Al2 Mn3 O12 Si3 (space group #230) was studied in optB88-vdW, where its modulus of elasticity in shear (isotropic) equals 84.7 GPa, its polycrystalline Young's modulus E equals 217 GPa, its Poisson's ratio of a randomly oriented polycrystal equals 0.282, its stiffness matrix element C11 equals 285 GPa, its stiffness matrix element C12 equals 107 GPa and its stiffness matrix element C13 equals 107 GPa. In the lab, it shows a shear modulus of 93.35 GPa (garnet, single crystal, 298 K, Hill average of single-crystal constants, resonance), a Poisson's ratio of 0.274 (garnet, 298 K, Hill average from single-crystal constants, resonance), a C11 of 310 GPa (295 K, Brillouin scattering) and a C12 of 114 GPa (295 K, Brillouin scattering).

Within MS2, Er (space group P63/mmc) (remark: 4f moments left out) is found to have a net magnetization of 0.00 μ_B/atom. Experiment gives it a saturation moment per atom of 9.1 μB.